DFT results

Na$_3$SbO$_3$ in I$\bar{4}$3m, neutral vacant O site, 28 atoms/cell by PBE -> calculated largest gap near E$_F$ 1.428 eV, calculated electronic gap between occupied and empty levels 1.272 eV
GeS, 2D sheet by HSE03 -> calculated largest gap near E$_F$ 2.242 eV, calculated electronic gap between occupied and empty levels 2.242 eV
Ge3Si4 in R3m by PBE0 -> calculated largest gap near E$_F$ 1.520 eV, calculated electronic gap between occupied and empty levels 1.520 eV
K$_3$TaNb$_2$O$_9$ in P4mm, neutral vacant Nb site (site 1 of 2), 30 atoms/cell by AM05 (remark: doubtful: the moment doesn't fit the electron count, so bands are partly filled on this k-mesh) -> calculated largest gap near E$_F$ 1.156 eV, calculated electronic gap between occupied and empty levels 0.000 eV
AgInTe2 in I-42d, neutral Te-on-In antisite, 32-atom cell by PBE0 (remark: doubtful: the step to a band edge, which was taken from another method's bands, may not hold here) -> calculated largest gap near E$_F$ 1.255 eV, calculated electronic gap between occupied and empty levels 1.255 eV; vs experiment: undoped AgInTe2 (I-42d): band gap 1.0 eV
WMoO$_6$ in P4mm, neutral W-on-Mo antisite, 32 atoms/cell by HSE06@PBE -> calculated largest gap near E$_F$ 1.895 eV, calculated electronic gap between occupied and empty levels 1.895 eV
CdZn$_2$S$_2$Se in Imm2 by PBE -> calculated largest gap near E$_F$ 1.314 eV, calculated electronic gap between occupied and empty levels 1.314 eV
LuAl$_3$O$_6$ in R3, neutral vacant Al site (site 1 of 3), 40 atoms/cell by PBE0@PBE -> calculated largest gap near E$_F$ 5.300 eV, calculated electronic gap between occupied and empty levels 2.507 eV, total magnetic moment per cell 3 μ_B, largest atomic spin magnetic moment 0.300 μ_B
WSeS in P3m1, Bi substituting for Se (site 3 of 3), 8.33% Bi by PBE+D3(BJ) (remark: doubtful: the moment doesn't fit the electron count, so bands are partly filled on this k-mesh) -> calculated largest gap near E$_F$ 0.551 eV, calculated electronic gap between occupied and empty levels 0.000 eV; vs experiment: WSeS (R3m): optical gap 1.84 eV (film, 1 layer, photoluminescence band centre)
ordered WS$_{0.5}$Se$_{0.5}$Te in No. 156 by r2SCAN -> calculated largest gap near E$_F$ 0.803 eV, calculated electronic gap between occupied and empty levels 0.803 eV
ZrTiO$_4$ in Pnc2, neutral Ti-on-Zr antisite, 24 atoms/cell by PBEsol0 -> calculated largest gap near E$_F$ 5.144 eV, calculated electronic gap between occupied and empty levels 5.144 eV; vs experiment: undoped ZrTiO4 (alloy, Pbcn): band gap 3.65 eV (diffuse reflectance at room temperature)
GaP in I$\bar{4}$m2, at a (001) biaxial strain of +1.2% by PBE -> calculated largest gap near E$_F$ 1.394 eV, calculated electronic gap between occupied and empty levels 1.394 eV; vs experiment: unstrained GaP (zinc blende, F-43m): band gap 2.34 eV (10 K)
AlNbO$_4$ in I$\bar{4}$m2 by HSE03 -> calculated largest gap near E$_F$ 2.795 eV, calculated electronic gap between occupied and empty levels 2.795 eV
K$_2$NaCl$_3$ in P$\bar{3}$m1, K-site Ba, on 1 of 8 sublattice sites by PBE -> calculated largest gap near E$_F$ 4.884 eV, calculated electronic gap between occupied and empty levels 0.000 eV
GeSi5N8 in Pm by PBEsol -> calculated largest gap near E$_F$ 3.990 eV, calculated electronic gap between occupied and empty levels 3.990 eV
Ba$_3$AlNbO$_7$ in I4mm, neutral vacant O site (site 5 of 5), 24 atoms/cell by PBEsol -> calculated largest gap near E$_F$ 0.767 eV, calculated electronic gap between occupied and empty levels 0.000 eV